First-principles data

At the DFT (r2SCAN) level, Nb$_{12}$SnGe$_3$ [Fm$\bar{3}$, cubic] shows a volume of 17.5 Å³/atom.

At the r2SCAN+D4 level, GeSbTe$_3$ [R3m, rhombohedral] shows a volume of 30.3 Å³/atom.

According to DFT (r2SCAN), Mn$_4$FeS$_5$ [P4/nmm, tetragonal] has a volume of 17.4 Å³/atom.

According to r2SCAN+rVV10, Sc$_3$OsC$_4$ [Immm, orthorhombic] has a volume of 11.5 Å³/atom. Experimentally, Sc3OsC4 (Immm) has a volume of 11.51 Å³/atom (293 K, diffraction).